Task: estimate the PBEsol result for monoclinic Na<sub>2</sub>YSbSe<sub>4</sub> in #10.
Answer: static dielectric constant 29

Task: estimate the PBEsol result for α-zinc pyrovanadate (biaxially strained by +3% in the (001) plane).
Answer: static dielectric constant 10
In the lab, unstrained Zn2V2O7 (C2/c) shows a static permittivity of 9.67 (polycrystal, microwave dielectric measurement).

Task: estimate the PBEsol result for triclinic In<sub>4</sub>S<sub>2</sub>TeSe<sub>3</sub> in #1 (remark: doubtful).
Answer: static dielectric constant 13

Q: What does PBEsol give for monoclinic K<sub>3</sub>AlGa<sub>2</sub>O<sub>6</sub> in #12?
A: The static dielectric constant is 11.

Q: What does PBEsol give for BaTiF6 in R-3m?
A: The static dielectric constant is 13.

Task: estimate the r²SCAN result for AgZn3InS5 in P1 (at 3 GPa).
Answer: static dielectric constant 8

Q: What does PBEsol give for cubic strontium scandate in #227?
A: The static dielectric constant is 21.

Task: estimate the PBEsol result for tetragonal Na<sub>3</sub>LiTe<sub>2</sub> in #115.
Answer: static dielectric constant 9

Q: What does r²SCAN+D3(BJ) give for orthorhombic Ca<sub>2</sub>CO<sub>4</sub> in #62 (same cell size and shape as Ca<sub>2</sub>SiO<sub>4</sub>)?
A: The static dielectric constant is 14.

Q: What does r²SCAN give for cubic Ba<sub>2</sub>ScSbO<sub>6</sub> in #225 (biaxially strained by +1.5% in the (001) plane)?
A: The static dielectric constant is 23.
In the lab, unstrained Ba2ScSbO6 (tetragonal) shows a static permittivity of 24.3 (at 1 MHz).

Q: What does PBEsol give for orthorhombic CaLuNO in #51?
A: The static dielectric constant is 17.

Task: estimate the PBEsol result for tetragonal Zn<sub>4</sub>SeS<sub>2</sub>Te in #82.
Answer: static dielectric constant 10

Q: What does GAM give for monoclinic LuYO<sub>3</sub> in #10?
A: The static dielectric constant is 25.

Q: What does PBEsol give for monoclinic Ba<sub>2</sub>Sc<sub>2</sub>O<sub>5</sub> in #12 (same cell size and shape as Ba<sub>2</sub>In<sub>2</sub>O<sub>5</sub>)?
A: The static dielectric constant is 20.

Task: estimate the r²SCAN+D3(BJ)-ATM result for monoclinic BaSrHfPtO<sub>6</sub> in #8.
Answer: static dielectric constant 21

Task: estimate the r²SCAN result for monoclinic Ba<sub>4</sub>Tl<sub>3</sub>InP<sub>4</sub> in #8 (remark: doubtful).
Answer: static dielectric constant 16

Q: What does PBEsol give for orthorhombic Zn<sub>2</sub>CdS<sub>2</sub>Se in #36?
A: The static dielectric constant is 10.

Q: What does PBEsol give for Cu2ZnSiSSe3 in Cm (remark: doubtful)?
A: The static dielectric constant is 12.

Q: What does r²SCAN give for rhombohedral ScZnPO in #166 (remark: doubtful)?
A: The static dielectric constant is 24.

Q: What does PBEsol give for orthorhombic MgCdZn<sub>2</sub>S<sub>4</sub> in #38?
A: The static dielectric constant is 9.

Task: estimate the r²SCAN result for monoclinic Mg<sub>2</sub>LiTlSe<sub>4</sub> in #8 (remark: doubtful).
Answer: static dielectric constant 10

Q: What does PBEsol give for trigonal KNaZn<sub>2</sub>Sb<sub>2</sub> in #164 (remark: doubtful)?
A: The static dielectric constant is 20.

Q: What does r²SCAN give for rhombohedral MgSnBr<sub>6</sub> in #148?
A: The static dielectric constant is 11.

Q: What does r²SCAN give for rhombohedral barium germanate in #148 (biaxially strained by +0.5% in the (11-20) plane)?
A: The static dielectric constant is 15.